Computed values

When indium gallium nitride (InGa2N3) (space group P3m1, No. 156) is calculated with DFT-PBE, the theoretical band gap is 0.36 eV. We ran HSE06@PBE on ordered In0.75Ga0.25H3 (space group R-3m, No. 166) and found that its theoretical band gap is 1.21 eV. We ran DFT-PBE on Ba2BiTaO6 (space group R-3) (-1% biaxial strain in the (0001) plane) and found that its theoretical band gap is 2.59 eV. Experiment gives Ba2BiTaO6 (R-3) a band gap of 3.2 eV (film, 40 nm, optical absorption). We ran HSE06@PBE on hexagonal KLiSO4 and found that its theoretical band gap is 7.10 eV. We ran hybrid DFT (HSE06) on Cd5SSe2Te2 (space group R3m, No. 160) and found that its theoretical band gap is 0.89 eV. We ran hybrid DFT (HSE06) on hafnium platinum sulfide (HfPtS4) (space group P2/m, No. 10) (-1.2% (100) biaxial strain) and found that its theoretical band gap is 1.39 eV. We ran DFT-PBEsol on GeCO4 (space group C2, No. 5) (P = 7.5 GPa) and found that its theoretical band gap is 3.32 eV. We ran HSE06@PBE on Na3Li3Sb2 (space group P3m1) and found that its theoretical band gap is 1.51 eV. We ran DFT-PBEsol on Mo2O3S3 (space group C2/m) (at 2.5 GPa) and found that its theoretical band gap is 0.00 eV. When corundum-type Ga2O3 (-3% (0001) biaxial strain) is calculated with DFT-PBEsol, the theoretical band gap is 3.07 eV. When unstrained Ga2O3 (α, corundum, R-3c) is measured, the band gap is 5.1 eV. When HfNbSi2C4 (space group P3m1) is calculated with DFT (LDA), the theoretical band gap is 0.00 eV. We ran B3LYP on AgLaNb2O7 (space group I-4m2) (at 10 GPa) and found that its theoretical band gap is 1.99 eV. When sodium niobium oxide (NaNbO3) (space group Amm2, No. 38) is calculated with PBE0, the theoretical band gap is 4.16 eV. Measurements on NaNbO3 (Pbcm) find a band gap of 3.26 eV. When PbBi intermetallic (space group P-6m2, No. 187) is calculated with DFT (LDA), the theoretical band gap is 0.00 eV. We ran AM05 on ordered Sn0.75Si0.25O2 (space group Pmmm, No. 47) and found that its theoretical band gap is 0.82 eV. We ran HSE06@PBE on barium strontium zirconium oxide (BaSrZr2O6) (space group P4/mmm, No. 123) ([100] axis strained uniaxially by +1.6%) and found that its theoretical band gap is 5.07 eV. When scandium indium gallium oxide (ScInGa2O6) (space group R3, No. 146) is calculated with WC, the theoretical band gap is 2.47 eV. We ran DFT-PBE on PtCu intermetallic (space group P4/mmm, No. 123) (P = 3 GPa) and found that its theoretical band gap is 0.00 eV. When Ga7N2As5 (space group R3m, No. 160) is calculated with DFT (LDA), the theoretical band gap is 0.00 eV. We ran r2SCAN0 on magnesium zinc oxide (Mg2ZnO3) (space group Immm, No. 71) and found that its theoretical band gap is 5.69 eV. We ran DFT (r2SCAN) on MgTi4O8 (space group R-3m) (+1.6% biaxial strain in the (0001) plane, other dimensions held) and found that its theoretical band gap is 0.00 eV. We ran HSE06@PBE on La3Y3TaNbS14 (space group P1, No. 1) and found that its theoretical band gap is 2.11 eV. We ran DFT-PBEsol on AlBN2 (space group P3m1, No. 156) (-2% (0001) biaxial strain) and found that its theoretical band gap is 3.71 eV. We ran GW (G0W0 from LDA) on rutile GeO2 and found that its theoretical band gap is 3.69 eV. In the lab, it shows a band gap of 4.6 eV (rutile).